Calculated properties

ZrSiC2 in #156, ε_[11-20] = +1.2%, uniaxial by GGA-PBEsol (remark: doubtful) => mean electron effective mass 0.26 m_e
InGaN2 in P3m1, -3% biaxial strain in the (0001) plane by HSE06@PBE => calculated band gap 1.34 eV; vs experimental value: In0.5Ga0.5N (alloy, wurtzite, P63mc): band gap = 1.75 eV (film, 295 K, optical absorption)